gamma′-Fe₄N [Pm3̄m] | B3LYP | spin moment of iron 3.15 Bohr magnetons; vs experimental value: ordered moment 2.01 μB (E2_1 cubic, for Fe, 3c site)
thenardite-type Ag₂SO₄ | vdW-DF3-opt2 | lattice constant a 5.539 Å | lattice parameter b 11.147 Å | lattice parameter c 12.459 Å; vs experimental value: a = 5.82 Å (oF56, on the paper's own axes)
scheelite-type WSrO₄ | HSE06, corrected for spin-orbit coupling | computed smallest valence-to-conduction band separation at the same k-point 6.13 eV
ZrS3 [P21/m] | DFT (PBEsol) | highest vibrational frequency at Γ including longitudinal-transverse optical splitting 515 1/cm
BiSbTeSe₂ [R3m] | r2SCAN+D4 | lattice constant a 4.177 Å | lattice parameter c 30.013 Å; vs experimental value: a = 4.16, c = 29.41 Å (powder XRD of crushed crystals)
Nb₂CAs MAX phase | optB88-vdW (remark: the same as without the splitting, since it is a metal in optB88-vdW) | highest vibrational frequency at Γ including longitudinal-transverse optical splitting 596 1/cm
rock-salt CaSe [Fm3̄m] | RPBE | long-wavelength transverse optical (TO) phonon frequency 156 1/cm; vs experimental value: zone-centre TO phonon 168 cm⁻¹
monazite SmPO₄ | DFT (PBE) | lattice constant a 6.399 Å | lattice parameter b 6.969 Å | lattice parameter c 8.116 Å | beta 125.72 degrees; vs experimental value: b = 6.89 Å (powder X-ray diffraction, on the paper's own axes)
rock-salt PrAs | DFT-LDA | lattice constant a 5.956 Å; vs experimental value: a = 6.009 Å (NaCl type)
zircon-type VYbO₄ | revPBE+D3 (remark: the same as without the splitting, since it is a metal in revPBE+D3) | highest vibrational frequency at Γ including longitudinal-transverse optical splitting 882 1/cm
ZnCs₂Ge₃S₈ [P2₁/c], using the r2SCAN-rVV10 relaxed structure | HLE17 (remark: it relaxed far from the starting structure) | computed smallest valence-to-conduction band separation at the same k-point 2.67 eV
Mo₃Mn₂O₈ [P6₃mc] | PBE0 | mean atomic volume 11.4 Å^3/atom; vs experimental value: volume 11.50 Å³/atom (diffraction)